Q: What does r2SCAN meta-GGA give for Co2Sc2O3S2 [Imm2]?
A: The shear modulus μ is 51 GPa and the elastic modulus is 135 GPa.

Q: What does r2SCAN meta-GGA give for Al$_{4}$Co$_{25}$ [I-43m]?
A: The formation energy per atom is -0.1 eV/atom.

Q: What does a photovoltaic cell's simulation (drift-diffusion, with HSE06's gap and AMSET on r2SCAN's bands) give for kesterite SnZnAg$_{2}$Te$_{4}$?
A: The solar-to-electric conversion efficiency is 6.26 %, the fill factor (FF) under sunlight is 56 %, the short-circuit photocurrent normalised to incident solar power is 472 mA/W and the Voc (solar illumination) is 0.24 V.

Task: estimate the r2SCAN meta-GGA result for the (11-20) surface of Bi3ScO6 [R-3].
Answer: IP 4.7 eV

Q: What does r2SCAN meta-GGA give for PtK$_{2}$As$_{2}$ [Cmcm]?
A: The crystal density is 5.00 g/cm^3, the decomposition energy (negative if stable) is 7 meV/atom and the E$_{coh}$ per atom is 3.24 eV/atom.

Q: What does r2SCAN meta-GGA give for Ir$_{2}$Ba$_{3}$O$_{9}$ [R-3c]?
A: The formation energy per atom is -1.9 eV/atom.

Task: estimate the evGW0 from r2SCAN result for Ga2AlN3 [Cmc21].
Answer: minimum vertical QP gap in eigenvalue-only self-consistent GW with fixed W (evGW0) 4.60 eV
When Ga2AlN3 (alloy, P63mc) is measured, the band gap is 4.09 eV (film, photoluminescence peak).

Q: What does r2SCAN meta-GGA give for AlCrCo$_{2}$ [Fm-3m]?
A: The net magnetization is 0.8 μB per atom.
In experiments on it, the saturation moment per atom is 0.375 μB (L2_1, polycrystal, annealed 1200 K, 24 h).

Q: What does PBEsol+DMFT at 600 K with a fixed double counting, paramagnetic give for Ti4CuN2 [Cmcm]?
A: The band gap of the paramagnetic state from DMFT is 0.0 eV, the mass enhancement m*/m from DFT+DMFT is 1.16, the Sommerfeld coefficient γ per formula unit from DMFT is 10.4 mJ/(mol K²), the maximum instantaneous local moment along a single axis (DMFT) is 1.59 μB and the largest long-lived local moment along one axis in paramagnetic DMFT is 0.11 μB.

Task: estimate the G0W0@r2SCAN, before the exciton result for Al$_{2}$BeSiN$_{4}$ [Pmn2$_{1}$].
Answer: calculated QP gap E$_{g}$ (G₀W₀, no e–h interaction) 7.25 eV

Q: What does r2SCAN+DMFT at 600 K with a fixed double counting, paramagnetic give for Ti7Ni3 [P63mc]?
A: The band gap of the paramagnetic state from DMFT is 0.0 eV, the mass enhancement m*/m from DFT+DMFT is 1.16, the Sommerfeld coefficient γ per formula unit from DMFT is 31.5 mJ/(mol K²), the DMFT instantaneous local magnetic moment is 1.623 μB and the long-time local moment from DMFT is 0.16 μB.

Task: estimate the r2SCAN meta-GGA result for Hf$_{2}$MgN$_{3}$ [Pnma].
Answer: shear modulus μ 183.4 GPa and elastic modulus 440 GPa